Simulation summary

GaAgBeS3 (100) surface (P-1), 14.6 Å film / LDA / ionisation energy: 6.44 eV
Al11La3 (C2/m), substitutional zinc on the aluminum site (Zn_Al) (12-fold site), 1 in 22 / PBEsol / energy of substitution: 0.12 eV
zinc-blende SnC, substitutional boron on the carbon site (B_C), 25% B / PBE0 (remark: doubtful) / computed width of the largest electronic gap close to EF: 0.833 eV / net magnetic moment of the simulation cell (spin only): 0.111 μB / largest local spin magnetic moment μ_spin: 0.019 μB
In6P5As (C222) / r2SCAN / computed width of the largest electronic gap close to EF: 0.968 eV / computed highest occupied to lowest unoccupied eigenvalue gap: 0.968 eV
Au5Sr (P6/mmm) / r2SCAN (remark: doubtful: the k-mesh, or the interpolation on it, may be too coarse) / volume per atom: 21.3 A^3/atom; vs measured: volume 21.10 Å³/atom (diffraction)
Ga5As3Sb2 (100) surface (C2), 18.8 Å film / PBE / average nearest-neighbor distance: 2.546 Å / z_max − z_min of the slab's atomic positions: 18.01 Å / shortest interatomic contact: 2.474 Å
Al2InPAs2 (100) surface (I-4m2), 8.1 Å film / HSE06@PBE / CBM depth below vacuum: 3.91 eV
FeB-type TiSi / PBEsol / electronic DOS in a window of about ±0.2 eV centered on the Fermi energy: 0.284 states/eV per atom
MoHfN2 (11-20) surface (P-6m2), 7.4 Å film / PBE / electron work function: 3.98 eV
ScNbS4 (P2/m), sheet, 2 layers / PBE+D3(BJ) / electronic DOS in a window of about ±0.2 eV centered on the Fermi energy: 0.107 states/eV per atom
layered hexagonal AlN (11-20) surface (P63/mmc), 6.6 Å film / r²SCAN+D3(BJ) / CBM depth below vacuum: 2.42 eV; vs measured: AlN (phase not stated): electron affinity 1.9 eV (clean surface, approximate)
t-ZrO2 (100) surface, 3.6 Å film / PBEsol / ionisation energy: 6.31 eV
Al6AsP3Sb2 (C2) / PBEsol / volume per atom: 23.5 A^3/atom
YLa5O9 (P3m1), neutral lanthanum vacancy (V_La) (site 5 of 5), 45-atom cell, from the pure elements / SevenNet-0+D3(BJ) (machine-learned potential) / E_form: 11.43 eV
monoclinic Ga2Se3 (010) surface, 17.5 Å film / PBEsol / surface energy per unit area: 0.41 J/m2
zinc-blende SnSi / MACE-MPA-0 (machine-learned potential) / Hill-averaged shear modulus GH: 26.13 GPa / isotropic Young's modulus in the Voigt–Reuss–Hill (VRH) scheme: 69.68 GPa / mixing enthalpy (reference states: Si and Sn, both in space group Fd-3m): 143.2 meV atom⁻¹ / Voigt-Reuss-Hill Poisson ratio ν_VRH: 0.334 / vL (polycrystal): 4.839 km/s / polycrystalline transverse sound velocity: 2.419 km/s